DFT results

Compound  Symmetry  Case  Method  Remark  Computed E$_{gap}$ [eV]  lab value
cubic caesium auride  Pm$\bar{3}$m, no. 221  4 GPa  GW (G₀W₀@PBE)  -  1.42  CsAu (Pm-3m) at ambient pressure: optical gap 2.6 eV (optical absorption)
rhombohedral CdAl$_{4}$Sb$_{4}$Se  R3m, no. 160  -2.4% [11$\bar{2}$0] uniaxial strain  HSE06  -  1.43  -
tetragonal Mg$_{2}$BeZn$_{2}$Te$_{5}$  I$\bar{4}$m2, no. 119  -2.4% [110] uniaxial strain  optB86b-vdW  -  1.75  -
Ti3TaAl2N2  P3m1  -  r²SCAN  -  0.00  -
orthorhombic BaFeNiP$_{2}$  F222, no. 22  -  BLYP  -  0.00  -
monoclinic GdY$_{3}$Lu$_{4}$O$_{12}$  Pm, no. 6  -  HSE06  -  6.15  -
tetragonal KHBr$_{2}$  I4/mcm, no. 140  under +1.5% shear between [001] and [100]  evGW0@r2SCAN  -  7.27  -
hexagonal La$_{2}$Pt$_{8}$NiPd  P6/mmm, no. 191  -  HISS  -  0.00  -
Nb4Co3Ni3Al2  Pm  -  r²SCAN  -  0.00  -
rhombohedral Cd$_{7}$O$_{3}$Te$_{4}$  R3m, no. 160  -  mBEEF  -  0.00  -
orthorhombic BaAg$_{2}$ZnPb  Imm2, no. 44  -  PBEsol  -  0.00  -
Ca4Cd2As2BiSb  Cm  -  PBE0  -  1.61  -
tetragonal CaPtGa$_{6}$  P4/mmm, no. 123  (001) biaxial strain, ε = +0.5%  OFR2  -  0.00  -
trigonal B$_{4}$N$_{2}$PAs  P3m1, no. 156  -  HSE06  doubtful  0.51  -
tetragonal Co$_{5}$Pd  P4/mmm, no. 123  (110) in-plane biaxial strain of +3%, no out-of-plane cell relaxation  PBEsol  -  0.00  -
orthorhombic Ti$_{3}$Co$_{5}$  Cmmm, no. 65  +0.5% [001] uniaxial strain  BEEF-vdW  -  0.00  -
rhombohedral NaAlS$_{2}$  R$\bar{3}$m, no. 166  with the lattice vectors of AgAlS$_{2}$  HSE06  -  2.63  -
K2CdSiTe4  I-42m  +1% biaxial strain in the (110) plane  HSE06  -  1.92  -
tetragonal Y$_{5}$CoHg$_{4}$  P4/mmm, no. 123  0.5 GPa  PBEsol  -  0.00  -
monoclinic Ac₄GeI₄Si  P2/m, #10  +1.2% biaxial strain in the (001) plane  B1WC  -  1.03  -
orthorhombic TaHf$_{2}$Cr$_{4}$Mo  Pmmm, no. 47  with the lattice vectors of TaNb$_{2}$Cr$_{4}$Mo  HSE06  -  0.00  -
monoclinic Sc$_{6}$S$_{2}$Se$_{2}$Te$_{5}$  C2/m, no. 12  -  optB88-vdW  -  0.54  -
K2BiRuO6  Fm-3m  on the lattice of K2NbRuO6  HSE06  -  0.00  -
tetragonal lithium gallium diselenide  P$\bar{4}$m2, no. 115  -  HSE06  -  2.36  LiGaSe2 (Pna21): band gap 3.34 eV (single crystal, 298 K)
Ag9Cu3Sn4  Pm  -  LDA  -  0.00  -
monoclinic lithium trichlorostannate  Pm, no. 6  -  HSE06  -  4.11  -
orthorhombic Ag$_{3}$NbSe$_{2}$Te$_{2}$  Fmm2, no. 42  -  PBEsol+D3(BJ)  doubtful: it relaxed to a cell whose proportions differ from the given one's by over 8%  0.13  -
rhombohedral CaRuPb$_{2}$O$_{6}$  R$\bar{3}$, no. 148  uniaxial strain ∥ [1$\bar{1}$00]: +4.5%, transverse dimensions constant  r2SCAN+rVV10  -  0.00  -
monoclinic C$_{4}$H$_{3}$Cl$_{2}$NS  P2$_{1}$/c, no. 14  3 GPa  HSE06+D3(BJ)  -  3.90  -
orthorhombic Cs$_{2}$MgClI$_{3}$  Immm, no. 71  -  HSE06  -  4.09  -
orthorhombic caesium lead bromide  -  -  LDA  -  2.66  -
trigonal BaSrTe$_{2}$O$_{8}$  P$\bar{3}$m1, no. 164  -  HSE06  -  4.75  -